Simulation summary

| compound | symmetry | case | method | remark | result | measured |
|---|---|---|---|---|---|---|
| Y2PdZnSn4 | P4/mmm | - | DFT (PBEsol) | - | theoretical band gap 0.00 eV | - |
| MgHg3Sn2Se8 | C2 | - | GLLB-SC | doubtful | hole mass (harmonic mean over directions) 0.268 m_e | - |
| Mn2SnTiO6 | R3 | - | rigid-ion Morse (force field) | - | volume 11.7 Å³/atom | - |
| BaSeO4 | F-43m | - | DFT (PBEsol) | - | energy of formation -1.58 eV/atom | BaSeO4 (Pnma): formation enthalpy -1150 kJ/mol |
| Co2PtNiSi4 | Pm | - | DFT (PBE) | - | density of states within about 0.2 eV of the Fermi level 0.289 states/eV per atom | - |
| double perovskite La2CrFeO6 | R-3 | uniaxial strain ε = -2% along [0001] | AM05 | not the ground state | net moment 0.74 μB/atom | - |
| TiIr3O8 | C2/m | - | r²SCAN+rVV10 | doubtful: it includes the strain energy of another functional's geometry | energy of formation -1.55 eV/atom | - |
| Ta3Nb3V2N8 | P3m1 | (0001) in-plane biaxial strain of -2.4% | DFT (PBEsol) | - | density of states within about 0.4 eV of the Fermi level 0.111 states/eV per atom; energy relative to the unstrained cell 30.47 meV/atom; mean in-plane stress, positive in tension -20.61 GPa | - |
| CoNiGeSi | P4mm | (100) in-plane biaxial strain of +1.5% | DFT-LDA | - | volume 11.6 Å³/atom | - |
| LaOCl | P4/nmm | - | DFT (PBEsol) | - | static permittivity 15.5 | LaOCl (P4/nmm): static permittivity 10.8 (nanostructure, along c) |
| AlB3N4 | R3m | - | rVV10 | - | volume 9.9 Å³/atom | - |
| Al3As2Sb | P3m1 | - | PET-OMat-S (machine-learned potential) | - | elastic constant C44 30.18 GPa; Poisson's ratio (Hill average) 0.258; Vickers hardness (empirical estimate) 5.141 GPa; longitudinal speed of sound in a polycrystal 5.241 km/s; transverse speed of sound in a polycrystal 2.994 km/s; elastic Debye temperature 335.7 K | - |
| TiNbS4 | I41/a | - | DFT (PBEsol) | - | energy of formation -0.92 eV/atom | - |
| LaYAl2O6 | I-42m | +1.6% biaxial strain in the (001) plane, other dimensions held | MACE-MPA-0 (machine-learned potential) | - | energy relative to the unstrained cell 6.957 meV/atom; mean in-plane stress, positive in tension 6.194 GPa | - |
| rock-salt TiN | Fm-3m | +1.5% biaxial strain in the (110) plane, other dimensions held | PET-OMat-S (machine-learned potential) | without LO-TO splitting | top optical phonon 465 cm-1 | - |
| TiSi3O8 | Cmmm | -2.4% biaxial strain in the (100) plane | DFT-LDA | - | hole mass (harmonic mean over directions) 1.505 m_e | - |
| calcite CaCO3 | R-3c | - | r2SCAN meta-GGA | - | lowest optical phonon at the zone centre (negative if imaginary) 96.80 cm⁻¹; mean electronic relative permittivity 2.625; long-wavelength refractive index (mean over directions) 1.620; birefringence (extraordinary less ordinary index) -0.171 | electronic permittivity 2.182 (calcite, along c, extrapolated from visible refractive index, refractive index dispersion), refractive index 1.63 (average, white pigment), size of the birefringence 0.172 (calcite, optically negative) |
| Tl4O3 | - | two-dimensional crystal, +1% equibiaxial in-plane strain | HSE06@PBE | - | theoretical band gap 1.61 eV | - |
| IrCu2 | P-3m1 | - | PET-OMat-S (machine-learned potential) | - | elastic constant C44 60.91 GPa; Poisson's ratio (Hill average) 0.320; longitudinal speed of sound in a polycrystal 4.796 km/s; transverse speed of sound in a polycrystal 2.469 km/s; elastic Debye temperature 350.1 K | - |
| Au3Cu2Ag3 | P-4m2 | (001) in-plane biaxial strain of +3% | EAM (force field) | - | volume 15.9 Å³/atom | - |
| 4H-ZnS | - | - | DFT (PBEsol) | - | lattice constant a 3.786 Å; lattice constant c 12.40 Å; density 4.205 g/cm³; mean distance to the nearest neighbour 2.320 Å | a = 3.81, c = 12.45 Å (4H); ZnS (phase not stated): density 4.1 g/cm³ |
| Mn4ZnAlO8 | F-43m | - | PBE+U | - | energy of formation -2.15 eV/atom | - |
| Lu2O3 | R3m | - | PET-OMat-S+D3(BJ) (machine-learned potential) | - | lowest optical phonon at the zone centre (negative if imaginary) 76.65 cm⁻¹ | - |
| Mn2CoNi | Pmmm | - | DFT (PBE) | - | energy of formation -0.03 eV/atom | - |